Computed values

## triclinic ordered Zn$_{0.75}$Cd$_{0.25}$AlAsO (P1)
HSE06 results
average volume per atom: 17.1 Å^3/atom

## tetragonal ordered InP$_{0.6}$As$_{0.4}$ (I$\bar{4}$m2)
PBEsol+D3(BJ) results
remark: doubtful: it includes the strain energy of another functional's geometry
E$_{form}$: -0.14 eV per atom

## orthorhombic Cs$_{2}$Pd$_{2}$PtSe$_{4}$ (Fmmm), -1.5% biaxial strain in the (010) plane
HSE06 results
calculated band-gap energy: 1.87 eV

## Au4Zr2Se3S3 (Cm)
PBEsol0+SOC results
calculated band-gap energy: 1.80 eV

## hexagonal ScZrN (P$\bar{6}$m2), -1.5% biaxial strain in the (11-20) plane
r2SCAN results
near-Fermi-level density of states (DOS, window half-width ≈ 0.2 eV): 0.329 states/eV per atom
E(ε) − E(0): 6.314 meV atom⁻¹
⟨σ$_{∥}$⟩ (tension positive): -4.335 GPa

## tetragonal TiNb$_{5}$W$_{2}$Al$_{4}$ (I4mm)
PBEsol results
remark: without LO-TO splitting
maximum zone-center phonon frequency (no LO-TO splitting): 333 1/cm

## monoclinic ordered Ta$_{0.5}$Nb$_{0.5}$W (C2/m), on the lattice of TaW2Mo
PBEsol results
near-Fermi-level density of states (DOS, window half-width ≈ 0.2 eV): 0.673 states/eV per atom
average v$_{F}$: 6.785 10⁵ m/s
directionally averaged bare plasma frequency: 8.217 eV
direction-averaged resistivity scaling figure of merit (ρ$_{0λ}$): 6.569 10⁻¹⁶ Ω m²

## monoclinic Rh$_{2}$SbAsSe$_{2}$ (P2$_{1}$)
PBEsol results
polycrystalline longitudinal sound velocity: 5.411 km/s
transverse elastic wave velocity in the polycrystal: 3.070 km/s
Debye temperature (elastic): 384.5 K

## rhombohedral ordered In$_{0.25}$Ga$_{0.75}$As$_{0.25}$Sb$_{0.75}$ (R3m), -1.5% biaxial strain in the (0001) plane
HSE06 results
average volume per atom: 28.3 Å^3/atom

## orthorhombic YGa$_{3}$N$_{4}$ (Pmm2), on the lattice of InGa3N4
r2SCAN results
static relative permittivity: 11.0

## orthorhombic Al$_{2}$B$_{3}$As$_{3}$Sb$_{2}$ (Imm2), at 4 GPa
HSE06 results
average volume per atom: 18.3 Å^3/atom

## tetragonal YCu$_{2}$GeSi (I4mm)
rMS-RPBEl results
average volume per atom: 16.2 Å^3/atom

## tetragonal Hf$_{4}$AgGa (I422)
AM05 results
E$_{form}$: -0.17 eV per atom

## Rb2K2Sr3CaP4 (Fmm2)
PBEsol results
orientationally averaged effective hole mass (harmonic average): 0.860 m_e
G$_{H}$: 9.09 GPa
Hill-averaged Young's modulus: 23.85 GPa
Poisson's ratio ν$_{H}$ in the Hill approximation: 0.312
polycrystalline longitudinal sound velocity: 3.506 km/s

## SiS2 (P3221), at 4.5 GPa
r²SCAN+D3(BJ)-ATM results
static relative permittivity: 8.7

## trigonal ordered SnS$_{0.75}$Se$_{0.75}$Te$_{0.5}$ (P3m1)
v2-sregTM results
near-Fermi-level density of states (DOS, window half-width ≈ 0.4 eV): 0.249 states/eV per atom

## orthorhombic K$_{2}$NaIBr$_{2}$ (Immm)
PBEsol results
static relative permittivity: 6.4

## orthorhombic TaGeSi (F222)
HSE06 results
remark: doubtful: it includes the strain energy of another functional's geometry
E$_{form}$: -0.35 eV per atom

## β-cristobalite silica (I$\bar{4}$2d)
PBEsol results
energy difference ΔE with respect to the P3121 phase: -3.95 meV atom⁻¹

## tetragonal TaPd$_{2}$Al (P4/mmm), +1% biaxial strain in the (001) plane
PET-OMat-S (machine-learned potential) results
lowest zone-center optical phonon frequency (negative if imaginary): 103.6 1/cm

## chalcopyrite cadmium tin arsenide
HISS results
calculated band-gap energy: 0.64 eV
experiment: band gap = 0.22 eV (polycrystal, 98% dense, thermal activation of high-temperature resistivity)

## orthorhombic ordered In$_{0.75}$Ga$_{0.25}$Sb (Pmm2)
LDA results
calculated band-gap energy: 0.00 eV

## trigonal Hg$_{2}$B (P$\bar{3}$m1)
HSE06 results
E$_{form}$: 0.42 eV per atom

## monoclinic NaLiH$_{4}$O$_{2}$BrI (Pm), at 4 GPa
DD-r²SCANH results
calculated minimum direct energy gap: 6.850 eV